PET-OMAD-S (machine-learned potential) gives silica in P2_1/c, #14 (biaxially strained by -2.25% in the (100) plane) (remark: doubtful) a volume per atom of 15.8 Å³ per atom. In the lab, unstrained SiO2 (P3221) shows a volume of 12.56 Å³/atom (diffraction). LAK predicts that Rb2ZnGeSe4 in P4/nbm, #125 (remark: doubtful: it includes the strain energy of another functional's geometry) has an energy relative to the I-42m ordering of 10.89 meV/atom. PBEsol gives Pb2Sn3HgTe6 in C2/m, #12 (-0.8% [010] uniaxial strain) a density of electronic states g(E) within roughly 0.4 eV on either side of the Fermi level of 0.312 states/eV per atom and a uniaxial stress (tension positive) of -0.391 GPa. PET-OMat-S (machine-learned potential) gives Ni2AuZn in I4/mmm, #139 a volume per atom of 13.2 Å³ per atom. PBEsol predicts that ordered CdSe0.125Te0.875 in Pmm2, #25 (same cell size and shape as Hg8SeTe7) has an isotropic shear modulus μ (Hill approximation) of 14.41 GPa, an E_VRH of 38.59 GPa, a Poisson's ratio (Hill) of 0.339, a polycrystalline longitudinal elastic wave velocity vl of 3.209 km s⁻¹ and a vt (polycrystal) of 1.583 km s⁻¹. B1WC gives Cu4P3S4 in P-1, #2 (-2.4% biaxial strain in (001), no Poisson relaxation) a calculated minimum direct energy gap of 2.270 eV. PBEsol predicts that Fe6In2SnPb3 in Imm2, #44 (pressure: 6 GPa) (remark: not the ground state; doubtful: the average over energy may be far from the value at the Fermi level itself, and can even change the other way) has a density of electronic states g(E) within roughly 0.4 eV on either side of the Fermi level of 0.704 states/eV per atom. WC gives Rb5AgAs2 in R-3m, #166 a volume per atom of 35.3 Å³ per atom. MACE-MPA-0 (machine-learned potential) gives IrPtAg3Al5 in P4mm, #99 a ΔHf of -0.39 eV atom⁻¹. PBEsol predicts that Nb2Co8NiTi in P3m1 has a density of electronic states g(E) within roughly 0.4 eV on either side of the Fermi level of 1.364 states/eV per atom, a spin polarisation of the electronic states near the Fermi level of -5.24 % and a maximum local spin moment of 0.546 μB. PET-OMAD-S (machine-learned potential) gives TiTa2Nb4 in C2/m, #12 a volume per atom of 17.4 Å³ per atom. r²SCAN gives MnFe2Ni8 in C2/m, #12 (+1.2% [100] uniaxial strain) a magnetic moment per atom of 1.33 μB per atom. HSE06+D3 gives indium selenide chloride in Pmmn, #59 (same cell size and shape as ScSeCl) an average nearest-neighbor distance of 2.607 angstrom and an average of the 6 shortest interatomic distances from the In site of 2.653 angstrom. r²SCAN gives CrMo7 in P4/mmm, #123 a volume per atom of 15.2 Å³ per atom. PBEsol gives H-type La2Si2O7 in P-1 (+0.8% uniaxial strain along [010]) an E(ε) − E(0) of 0.368 meV/atom and a uniaxial stress (tension positive) of 1.127 GPa. HSE06+D3(BJ) gives TaPt3Se8 in C2/m, #12 a calculated energy gap of 0.00 eV. rSCAN gives Sc2Zr3N4 in P-3m1 (remark: doubtful) a density of electronic states g(E) within roughly 0.2 eV on either side of the Fermi level of 0.353 states/eV per atom. r2SCANh gives Ca4MgCdP2As2 in Cm, #8 (biaxially strained by -0.5% in the (001) plane) a calculated energy gap of 2.19 eV. LAK predicts that InAl4As4Sb in I-4m2 (+2.4% biaxial strain in the (001) plane) has an electron effective mass m* of 0.18 m_0. TPSS gives BaPb3S4 in Cmmm, #65 a volume per atom of 28.2 Å³ per atom. r²SCAN predicts that Cr4MoN3 in P6_3/mmc, #194 (remark: not the ground state; doubtful) has a density ρ of 6.832 g/cm3, an average nearest-neighbor distance of 2.125 angstrom, a lattice constant a of 2.880 angstrom, a unit-cell parameter c of 23.42 angstrom and an average of the 12 shortest interatomic distances from the Mo site of 2.836 angstrom. r2SCAN+D3(BJ) gives β-zirconium monosilicide in Cmcm, #63 (-1% [001] uniaxial strain) a volume per atom of 17.3 Å³ per atom. In the lab, unstrained ZrSi (Cmcm) shows a volume of 17.49 Å³/atom (diffraction). r²SCAN predicts that Mg2Co2CuO5 in Amm2, #38 has a ΔHf of -1.48 eV atom⁻¹. r²SCAN predicts that Ca2TaTiO6 in R3, #146 (same cell size and shape as Ca2TaPbO6) has a spin polarisation of the electronic states near the Fermi level of 100 % and a maximum local spin moment of 0.813 μB. MS1 gives Rb2LiCrI6 in P-3m1, #164 a maximum local spin moment of 3.070 μB. PET-OMat-S (machine-learned potential) predicts that PtNiAl2 in P4/mmm, #123 (P4/mmm-ordered, unlike-pair fraction 67%) has an energy relative to the Fm-3m ordering of 28.62 meV/atom. LDA gives YCu2GeP in I4mm (on the lattice of YRu2GeP) a calculated energy gap of 0.00 eV. optB88-vdW predicts that K2CdZnF6 in Fm-3m, #225 has a Poisson's ratio (Hill) of 0.325, a polycrystalline longitudinal elastic wave velocity vl of 5.065 km s⁻¹, a vt (polycrystal) of 2.580 km s⁻¹ and a θD from the mean sound velocity of 345.8 K. PBEsol predicts that Y3CoAl3Si2 in P-62m, #189 (shear strain of +3% between the [0001] and [1-100] directions) has a density of electronic states g(E) within roughly 0.2 eV on either side of the Fermi level of 0.275 states/eV per atom, an E(ε) − E(0) of 5.508 meV/atom and a τ of 3.214 GPa. vdW-DF-cx predicts that Li4SiGeS6 in Cm, #8 (biaxially strained by +1.5% in the (001) plane) has a volume per atom of 20.4 Å³ per atom. optPBE-vdW gives Y6IrO12 in R-3 (+3% uniaxial strain along [0001]) a magnetic moment per atom of 0.16 μB per atom. PBEsol predicts that Ir4HgTl3 in P4/mmm, #123 has a volume per atom of 17.3 Å³ per atom.